{"compound": "GeSi5", "space_group": "P-3m1", "system": "Al replacing Ge, 1-in-8 replacement", "method": "mBJ", "remark": "doubtful", "net spin moment of the cell [μB]": 0.378, "largest spin moment on one atom [μB]": 0.029}
{"compound": "NiAs-type PtBi", "space_group": "P63/mmc", "system": "Sb replacing Bi, 1-in-16 replacement", "method": "PBEsol", "lattice constant a [Å]": 4.349, "lattice constant c [Å]": 5.488, "mean distance from the doped site to its 6 nearest neighbours [Å]": 2.765, "change in volume per atom [%]": -0.557}
{"compound": "Sn3Si5", "space_group": "P3m1", "system": "Mg replacing Si (site 3 of 5), 1-in-20 replacement", "method": "PBE", "density of states within about 0.4 eV of the Fermi level [states/eV per atom]": 0.146}
{"compound": "GaAlP2", "space_group": "R3m", "system": "(11-20) slab, 3.9 Å thick layer", "method": "PBE", "mean distance to the nearest neighbour [Å]": 2.302, "distance between the film's outermost nuclei [Å]": 2.334, "shortest distance between two atoms [Å]": 2.301}
{"compound": "HfZr3O8", "space_group": "I-42m", "method": "HSE06@PBE", "computed widest gap near the Fermi level [eV]": 6.159, "computed gap between filled and empty levels [eV]": 6.159}
{"compound": "SC16 GaAs", "space_group": "Pa-3", "method": "PET-OMAD-S (machine-learned potential)", "volume [Å³/atom]": 20.9, "measured": "GaAs (F-43m): volume 22.59 Å³/atom (diffraction)"}
{"compound": "Al3GaSb2As2", "space_group": "Cmm2", "method": "PBE", "electron effective mass [m_e]": 0.13}
{"compound": "Ga4PAsSb2", "space_group": "P1", "system": "neutral As vacancy defect, simulation box of 32 atoms", "method": "PBEsol", "density of states within about 0.4 eV of the Fermi level [states/eV per atom]": 0.202}